Computed values

## GeSeTe in Immm, orthorhombic, under 4.5 GPa
HSE06+D3(BJ) results
density of states within about 0.2 eV of the Fermi level: 0.124 states/eV per atom

## In2Ga2STe5 in Cm, monoclinic
PET-OMAD-S (machine-learned potential) results
bulk modulus: 24 GPa

## Ti5Rh4Al in P4/mmm, tetragonal
GGA-PBEsol results
energy of formation: -0.65 eV/atom

## Ag5Te2Cl in C2/m, monoclinic
GGA-PBEsol results
remark: doubtful: it relaxed to a cell whose proportions differ from the given one's by over 8%
volume: 23.2 Å³/atom
expt.: Ag5Te2Cl (P21/c): volume = 22.66 Å³/atom (diffraction)

## Ga6AlBN4As4 in P1, triclinic, under biaxial strain of +1.5% in the (001) plane
GGA-PBEsol results
energy relative to the unstrained cell: 4.337 meV/atom
mean in-plane stress, positive in tension: 2.892 GPa

## NaC in Fm-3m, cubic
AM05 results
remark: doubtful: it includes the strain energy of another functional's geometry
energy relative to the I41/acd structure: 2374 meV/atom

## TaMo2N3 in R32, rhombohedral
r²SCAN results
density: 11.12 g/cm³
mean distance to the nearest neighbour: 2.188 Å
lattice constant a: 5.015 Å
lattice constant c: 8.531 Å
mean distance from the Mo site to its 6 nearest neighbours: 2.199 Å

## RaTiF6 in R-3m, rhombohedral
LAK results
calculated band gap: 5.17 eV